First-principles data

Ti2CdPb (No. 47) by GGA-PBE (remark: without LO-TO splitting) => top optical phonon 215 cm⁻¹
L10 PdZn (P4/mmm), -0.8% uniaxial strain along [001] by GGA-PBEsol (remark: without LO-TO splitting) => top optical phonon 216 cm⁻¹
Ca3AsSb (No. 221), +1.2% uniaxial strain along [110] by GGA-PBEsol (remark: without LO-TO splitting) => top optical phonon 317 cm⁻¹
Sn2GeSi (P-4m2), at 1.5 GPa by GFN1-xTB (tight binding) (remark: without LO-TO splitting) => top optical phonon 351 cm⁻¹
In2GaAs3 (No. 119) by PET-OMAD-S (machine-learned potential) (remark: without LO-TO splitting) => top optical phonon 235 cm⁻¹
Sb2Te3 (No. 166) by PBE+D3(BJ) (remark: without LO-TO splitting) => top optical phonon 167 cm⁻¹ [measured: highest zone-centre phonon 165 cm⁻¹ (rhombohedral, Raman spectroscopy)]
K4CuCrS4 (No. 23) by LDA (remark: without LO-TO splitting) => top optical phonon 358 cm⁻¹
2H-GaSb by r²SCAN (remark: without LO-TO splitting) => top optical phonon 227 cm⁻¹ [measured: GaSb (zinc blende, F-43m): highest zone-centre phonon 225.6 cm⁻¹ (Raman scattering)]
Rb3BrI2 (No. 123), on the lattice of Cs3BrI2 by GGA-PBEsol (remark: without LO-TO splitting) => top optical phonon 86 cm⁻¹
Ga2AlAs2Sb (No. 156), +1.5% uniaxial strain along [11-20] by GGA-PBEsol (remark: without LO-TO splitting) => top optical phonon 329 cm⁻¹
TaNbV2O10 (No. 75) by GGA-PBEsol (remark: without LO-TO splitting) => top optical phonon 986 cm⁻¹
AgCuAl (Imm2) by GGA-PBEsol (remark: without LO-TO splitting) => top optical phonon 259 cm⁻¹
monoclinic Ag2CO3 by r²SCAN (remark: without LO-TO splitting) => top optical phonon 1515 cm⁻¹
hcp Ir (P63/mmc) by GGA-PBEsol (remark: without LO-TO splitting) => top optical phonon 206 cm⁻¹
tetragonal MoSi2 by LDA (remark: without LO-TO splitting) => top optical phonon 443 cm⁻¹ [measured: highest zone-centre phonon 440 cm⁻¹ (Raman scattering)]
ordered Mg0.75Hg0.25F2 (No. 12) by WC (remark: without LO-TO splitting) => top optical phonon 509 cm⁻¹
Ba2ZrSnO6 (No. 123) by SevenNet-l3i5 (machine-learned potential) (remark: without LO-TO splitting) => top optical phonon 726 cm⁻¹
Pb2MgSeTe2 (P-3m1) by PET-OMat-S (machine-learned potential) (remark: without LO-TO splitting) => top optical phonon 202 cm⁻¹
PbGe2C3 (No. 156) by PET-OMat-S (machine-learned potential) (remark: without LO-TO splitting) => top optical phonon 713 cm⁻¹
Cs2AuInBr6 (No. 225) by PET-OMAD-S (machine-learned potential) (remark: without LO-TO splitting) => top optical phonon 162 cm⁻¹
SiSn (P63mc) by GGA-PBEsol (remark: without LO-TO splitting) => top optical phonon 344 cm⁻¹
ordered Cd0.5Zn0.5S (No. 156), -3% biaxial strain in the (11-20) plane by GGA-PBEsol (remark: without LO-TO splitting) => top optical phonon 340 cm⁻¹
Bi2Te2Se (R-3m), -4.5% biaxial strain in the (0001) plane, other dimensions held by SevenNet-0+D3(BJ) (machine-learned potential) (remark: without LO-TO splitting) => top optical phonon 164 cm⁻¹ [measured: Bi2Te2Se (R-3m): highest zone-centre phonon 155 cm⁻¹ (at 10 K, by Raman scattering, on a single crystal)]
cubic ZnS, +2.25% shear strain between [001] and [110] by Stillinger-Weber (force field) (remark: without LO-TO splitting) => top optical phonon 475 cm⁻¹ [measured: unstrained ZnS (F-43m): highest zone-centre phonon 276.9 cm⁻¹ (inelastic neutron scattering at room temperature)]